First-principles data

compound	symmetry	system	functional	remark	result	measured
AgNCO	Cmcm, orthorhombic	sodium at the silver position (Na_{Ag}), 12.5% Na	rVV10	-	calculated maximum gap around the Fermi energy 2.164 eV; calculated ε(lowest unoccupied) − ε(highest occupied) 2.164 eV	undoped AgNCO (Cmcm): optical gap 4.0 eV (optical)
ordered InAs0.8Sb0.2	Imm2, orthorhombic	-	DFT-PBEsol	-	GH 25.10 GPa; Young's modulus (Voigt–Reuss–Hill average) 64.95 GPa; ν_VRH 0.294; empirical Vickers hardness estimate 3.791 GPa; longitudinal sound velocity vl (polycrystalline) 3.908 km/s; polycrystalline shear wave velocity 2.113 km/s	-
Ni2GaGeO6	R3, rhombohedral	aluminum at the gallium position (Al_{Ga}), 1 in 4	hybrid DFT (HSE06)	doubtful: the cells may be in different spin or electronic states, so their differences needn't come from the stated change	electronic DOS in a window of about ±0.4 eV centered on the Fermi energy 0.083 states/eV per atom; maximum atom-resolved spin moment 1.616 Bohr magnetons	-
LiVSi2O6	C2/c	-	DFT-PBEsol	-	magnetic moment per atom 0.20 μB/atom	-
Au4InSn2 (010) surface	Pbam, orthorhombic	15.6 Å film	hybrid DFT (HSE06)	-	calculated bandgap 0.00 eV	-
ordered Ta0.5Nb0.5WCo4	P3m1, trigonal	neutral missing cobalt atom (v_{Co}) (site 1 of 4), 36-atom cell	r2SCAN+rVV10	-	electronic DOS in a window of about ±0.4 eV centered on the Fermi energy 1.042 states/eV per atom; spin polarization near the Fermi level -28.49 %; total spin magnetic moment of the cell 39.82 Bohr magnetons; maximum atom-resolved spin moment 1.752 Bohr magnetons	-
Y6C2N	C2/m	(010) surface, 7.1 Å film	DFT-PBEsol	-	electronic DOS in a window of about ±0.2 eV centered on the Fermi energy 0.989 states/eV per atom	-
BaIr2PdGa4	R-3m, rhombohedral	neutral missing gallium atom (v_{Ga}) (10-fold site), 32-atom cell	DFT (r2SCAN)	-	electronic DOS in a window of about ±0.4 eV centered on the Fermi energy 0.391 states/eV per atom	-
TaRh2Zn (100) surface	I4/mmm, tetragonal	4.1 Å film	hybrid DFT (HSE06)	-	electronic DOS in a window of about ±0.2 eV centered on the Fermi energy 0.613 states/eV per atom	-
Ba2MnS3	Pnma	neutral Ba vacancy (10-fold site), 48-atom cell	DFT (r2SCAN)	not the ground state	average nearest-neighbor outward relaxation at the defect site 0.064 Å; maximum host-atom displacement 0.226 Å	-
CdRh4Zn2Ge	P4/mmm, tetragonal	-	hybrid DFT (HSE06)	-	electronic DOS in a window of about ±0.4 eV centered on the Fermi energy 0.263 states/eV per atom	-
FeCo2Pt	P4mm	(110) surface, 7.4 Å film	HSEsol	-	work function φ 4.78 eV	-
ZrFe2Al	Immm, orthorhombic	-	OFR2	-	magnetic moment per atom 0.22 μB/atom	-
Sc4PtAu3	Pmmm	neutral Au-on-Sc antisite (next to 8 Au), 32-atom cell	hybrid DFT (HSE06)	-	electronic DOS in a window of about ±0.4 eV centered on the Fermi energy 0.455 states/eV per atom	-
Sr3Bi2	R-3c, rhombohedral	-	DFT (r2SCAN)	-	volume 46.4 Å3/atom	-
Nb6WIr	Amm2, orthorhombic	titanium at the niobium position (Ti_{Nb}) (site 1 of 4), 1 in 24	DFT-PBEsol	-	substitutional energy 0.10 eV	-
SrPd2SnAs	Cmme, orthorhombic	lead at the arsenic position (Pb_{As}), 1 in 6	DFT (r2SCAN)	-	substitutional energy 0.77 eV	-
Sr4Pt2Cu6PbAs7	Cm, monoclinic	middle pair	BEEF-vdW	doubtful: it includes the strain energy of another functional's geometry	binding energy Eb of the defect pair (negative for attraction) -0.106 eV	-
ordered PtS0.5SeTe0.5	Cm, monoclinic	-	r2SCAN+D3(BJ)	-	a 12.28 Å; unit-cell parameter b 3.762 Å; c-axis lattice parameter 12.68 Å; β angle of the conventional unit cell 117.5 degrees	-
LuBiO2 (11-20) surface	R-3m, rhombohedral	3.4 Å film	DFT-PBEsol	-	electronic DOS in a window of about ±0.2 eV centered on the Fermi energy 0.384 states/eV per atom	-
Y2RhPd	I4/mmm, tetragonal	-	hybrid DFT (HSE06)	-	calculated bandgap 0.00 eV	-
Cu4MnTe4	I-42m, tetragonal	-	DFT-PBEsol	-	calculated bandgap 0.00 eV	-
ordered In0.25Ga0.25Al0.5P (100) surface	I-42m, tetragonal	11.1 Å film	DFT-PBEsol	-	CBM depth below vacuum 4.24 eV	-
GdCuS2 (100) surface	P21/c, monoclinic	12.5 Å film	HSE12s	-	maximum atom-resolved spin moment 7.039 Bohr magnetons	-